Relaxed structures from a DFT study of β-Ga2O3 (C2/m) with Mn on 8.33% of the Ga sites (3.2×10²¹ cm⁻³); periodic array of neutral dopants, site beside 6 O, at the undoped r2SCAN lattice

They can include metastable forms, forms that only their symmetry keeps from distorting, and reference structures, such as a clean host or a free molecule. Many lattices were held, and may come from another functional.

A doped cell (11 Ga, 1 Mn and 18 O atoms, net moment 4 μB), relaxed in r2SCAN on the undoped crystal's lattice:
30
Lattice="-1.3886 0 5.6408 6.1282 4.5596 0.0024 -6.1282 4.5596 -0.0024" pbc="T T T"
O -4.111 4.54 0.341
O 2.069 3.026 0.379
O 2.02 6.087 0.35
Ga -2.192 4.549 0.995
Mn -2.211 7.608 1.03
Ga -2.221 1.538 1.08
O -0.3 1.527 1.39
O -0.282 4.545 1.36
O -0.331 7.589 1.383
Ga -5.444 4.554 1.642
Ga 0.715 3.034 1.677
Ga 0.697 6.071 1.662
O -2.566 3.075 2.204
O -2.544 6.081 2.157
O 3.498 4.661 2.27
O 1.194 3.034 3.45
O -4.985 4.531 3.41
O 1.15 6.08 3.437
Ga -2.082 6.062 3.942
Ga -2.092 3.038 3.977
Ga 4.032 4.578 4.002
O -1.081 1.531 4.299
O -1.075 4.549 4.251
O -1.122 7.597 4.269
Ga 0.829 1.493 4.574
Ga 0.821 4.562 4.595
Ga 0.795 7.592 4.593
O -3.433 5.957 5.199
O -3.432 3.013 5.279
O 2.698 4.556 5.327

A doped cell (11 Ga, 1 Mn and 18 O atoms, net moment 4 μB), relaxed in r2SCAN on the undoped crystal's lattice:
30
Lattice="-1.3886 0 5.6408 6.1282 4.5596 0.0024 -6.1282 4.5596 -0.0024" pbc="T T T"
O -4.114 4.539 0.346
O 2.014 6.1 0.348
O 2.095 3.04 0.402
Ga -2.204 1.538 1.039
Ga -2.204 4.542 1.039
Mn -2.214 7.599 1.041
O -0.284 1.537 1.377
O -0.284 4.542 1.377
O -0.352 7.599 1.39
Ga -5.444 4.562 1.647
Ga 0.684 6.077 1.65
Ga 0.726 3.04 1.689
O -2.561 3.04 2.208
O 3.548 4.625 2.219
O -2.58 6.014 2.216
O -4.985 4.541 3.418
O 1.143 6.099 3.421
O 1.204 3.04 3.461
Ga -2.085 3.04 3.981
Ga 4.042 4.584 3.976
Ga -2.086 6.055 3.974
O -1.067 1.534 4.283
O -1.067 4.545 4.283
O -1.127 7.599 4.275
Ga 0.836 1.499 4.585
Ga 0.836 4.581 4.585
Ga 0.794 7.599 4.592
O -3.431 3.04 5.278
O 2.698 4.633 5.263
O -3.43 6.006 5.261

A doped cell (11 Ga, 1 Mn and 18 O atoms, net moment 2 μB), relaxed in r2SCAN on the undoped crystal's lattice:
30
Lattice="-1.3886 0 5.6408 6.1282 4.5596 0.0024 -6.1282 4.5596 -0.0024" pbc="T T T"
O 2.071 3.04 0.378
O -4.104 4.554 0.35
O 2.024 6.085 0.353
Ga -2.201 1.52 1.045
Ga -2.201 4.559 1.045
Mn -2.204 7.599 0.986
O -0.284 1.535 1.378
O -0.284 4.545 1.378
O -0.331 7.599 1.373
Ga 0.728 3.04 1.685
Ga -5.444 4.559 1.654
Ga 0.685 6.08 1.657
O -2.567 3.04 2.204
O 3.581 4.544 2.181
O -2.548 6.095 2.179
O -4.952 4.557 3.426
O 1.176 6.083 3.429
O 1.186 3.04 3.461
Ga -2.091 3.04 3.978
Ga 4.029 4.551 3.964
Ga -2.099 6.088 3.962
O -1.095 1.516 4.262
O -1.095 4.564 4.262
O -1.097 7.599 4.271
Ga 0.816 1.508 4.599
Ga 0.816 4.571 4.599
Ga 0.813 7.599 4.595
O -3.428 3.04 5.284
O 2.706 4.572 5.298
O -3.422 6.067 5.296
